At the r²SCAN+rVV10 level, TiMnIrPd (space group P4$_{2}$/mmc) shows an average volume per atom of 14.5 Å^3/atom.
According to non-SCC DFTB+LJ (tight binding), Chevrel-phase Mo$_{3}$S$_{4}$ (under 6 GPa) has an average volume per atom of 19.9 Å^3/atom. Experimentally, Mo3S4 (R-3) at ambient pressure has a volume of 18.99 Å³/atom (diffraction).
According to PBEsol, B5P2Bi2Sb (space group R3m) (-2.4% biaxial strain in the (11-20) plane) has an average volume per atom of 15.5 Å^3/atom.
At the PBEsol level, Ca$_{2}$Si$_{3}$O$_{8}$ (space group C2/m) shows an average volume per atom of 10.4 Å^3/atom.
At the optB88-vdW level, cubic cadmium sulfide (space group F$\bar{4}$3m) shows an average volume per atom of 26.4 Å^3/atom. As measured, it has a volume of 24.81 Å³/atom (diffraction).
According to SevenNet-0 (machine-learned potential), Ti$_{4}$Mn$_{3}$Fe (space group I4/mmm) (+1.6% uniaxial strain parallel to [001]) has an average volume per atom of 13.3 Å^3/atom.
According to MS-B86bl, YSc3O6 (space group R-3) has an average volume per atom of 13.6 Å^3/atom.
According to GFN1-xTB (tight binding), InGa$_{4}$NAs$_{4}$ (space group R3m) has an average volume per atom of 21.6 Å^3/atom.
At the HISS level, Ta$_{3}$ZnN (space group Cmcm) (under 6 GPa) shows an average volume per atom of 13.7 Å^3/atom.
According to rVV10, CH4N2O (space group Pnma) (at 2 GPa) has an average volume per atom of 7.3 Å^3/atom.
According to r2SCAN, Fe$_{7}$Co (space group Pmmm) has an average volume per atom of 11.6 Å^3/atom.
At the r2SCAN level, Na$_{2}$InH$_{5}$ (space group P4/mmm) shows an average volume per atom of 14.6 Å^3/atom.
According to r2SCAN, Pb$_{5}$S$_{2}$SeTe$_{2}$ (space group I4mm) (+3% biaxial strain parallel to (110)) has an average volume per atom of 33.0 Å^3/atom.
At the PBEsol level, SrCdF4 (space group I41/a) shows an average volume per atom of 14.6 Å^3/atom.
According to r2SCAN, Cd$_{3}$HfRh$_{8}$ (space group P3m1) has an average volume per atom of 16.1 Å^3/atom.
At the rVV10 level, CBr$_{2}$Se$_{4}$ (space group Pna2$_{1}$) (under 1.5 GPa) shows an average volume per atom of 25.1 Å^3/atom. Experimentally, CBr2Se4 (Pna21) at ambient pressure has a volume of 26.82 Å³/atom (diffraction).
At the vdW-DF2 level, Ti2V4Pd3 (space group Fmm2) shows an average volume per atom of 15.8 Å^3/atom.
According to PET-OMAD-S (machine-learned potential), SrMgSn$_{2}$Se$_{4}$ (space group Imma) (ordered Imma structure with 46% unlike-atom pairs) has an average volume per atom of 26.1 Å^3/atom.
At the HSE06 level, Cs$_{2}$BaCdAs$_{2}$ (space group C2) shows an average volume per atom of 39.7 Å^3/atom.
According to PET-OMat-S (machine-learned potential), CdZnSSe (space group P2/m) has an average volume per atom of 20.3 Å^3/atom.
According to rev-vdW-DF2, HSbS$_{2}$ (space group C2/m) has an average volume per atom of 20.9 Å^3/atom.
At the MACE-MPA-0 (machine-learned potential) level, Co$_{5}$NiS$_{8}$ (space group F$\bar{4}$3m) shows an average volume per atom of 14.5 Å^3/atom.
According to HSE06, MgAg$_{2}$SiTe$_{4}$ (space group I$\bar{4}$2m) (-0.5% uniaxial strain parallel to [110]) has an average volume per atom of 31.3 Å^3/atom.
At the GFN1-xTB (tight binding) level, ordered Sn$_{0.1875}$Ge$_{0.75}$Si$_{0.0625}$ (space group R3m) shows an average volume per atom of 25.6 Å^3/atom.
At the PBEsol level, IrNi$_{7}$ (space group Fm$\bar{3}$m) shows an average volume per atom of 11.0 Å^3/atom.
At the r²SCAN-L level, Nb$_{3}$W$_{2}$Mo$_{4}$ (space group P$\bar{3}$m1) shows an average volume per atom of 16.5 Å^3/atom.
According to r2SCAN, L11 PtCu (space group R-3m) has an average volume per atom of 13.6 Å^3/atom.
According to r2SCAN, Ag5Pd3 (space group P2/m) has an average volume per atom of 16.3 Å^3/atom.
At the PBEsol level, TiCoRhSi (space group Cmmm) shows an average volume per atom of 12.5 Å^3/atom.
At the MACE-MPA-0 (machine-learned potential) level, Cs$_{5}$CuAs$_{2}$ (space group R$\bar{3}$m) shows an average volume per atom of 40.1 Å^3/atom.
At the EAM (force field) level, Au$_{2}$Pb$_{5}$ (space group R$\bar{3}$m) (under 1.5 GPa) shows an average volume per atom of 29.1 Å^3/atom.
According to HSE06+D3, GeS$_{2}$ (germanium disulfide) (space group P4$_{2}$/nmc) (under 2 GPa) has an average volume per atom of 21.2 Å^3/atom. In experiments on GeS2 (I-42d) at ambient pressure, the volume is 22.88 Å³/atom (diffraction).